| compound | symmetry | system | functional | result | observed |
|---|---|---|---|---|---|
| tetragonal RhGa2In | I-4m2 | - | r²SCAN | energy of formation -0.1 eV per atom | - |
| monoclinic indium monoselenide | C2/m | (100) biaxial strain, ε = -0.75% | HSE06+D3 | lattice constant a 11.56 Å; lattice constant b 4.043 Å; lattice constant c 5.072 Å; density 5.773 g/cm³; mean distance to the nearest neighbour 2.660 Å; shortest distance from In to its first shell of neighbours 2.660 Å | unstrained InSe (phase not stated): density = 5.55 g/cm³ |
| cubic Ti3Pt | Pm-3n | (111) biaxial strain, ε = +1% | HSEsol+SOC | volume 15 Å³ per atom | unstrained Ti3Pt (Pm-3n): volume = 15.91 Å³/atom (diffraction) |
| cubic AuLi3 | Pm-3m | - | HISS | volume 16 Å³ per atom | AuLi3 (Fm-3m): volume = 15.64 Å³/atom (diffraction) |